Calculated properties

Hf4RhIn [P4/mmm] | hybrid DFT (HSE06) | atomic volume 20.5 Å3/atom
orthorhombic MgCa$_4$Te$_5$ [#71], +1% (001) biaxial strain | DFT-LDA | atomic volume 29.9 Å3/atom
tetragonal Ir$_2$Mo$_5$Ti [#115] | DFT (PBEsol) | atomic volume 15.1 Å3/atom
monoclinic Al$_5$Ni$_2$Ru$_3$ [#10] | BEEF-vdW | atomic volume 13.1 Å3/atom
monoclinic ZnNb$_2$Cl$_6$ [#12] | r2SCAN+D3(BJ) | atomic volume 20.6 Å3/atom
orthorhombic Au$_3$Ag$_3$Pt$_2$ [#69] | PET-OMAD-S (machine-learned potential) | atomic volume 16.2 Å3/atom
B2 CoGa [Pm-3m] | DFT (PBEsol) | atomic volume 11.4 Å3/atom [observed: volume 11.98 Å³/atom (diffraction)]
orthorhombic Mg$_2$BaO$_3$ [#71], +1.6% (100) biaxial strain | PET-OMat-S (machine-learned potential) | atomic volume 14.0 Å3/atom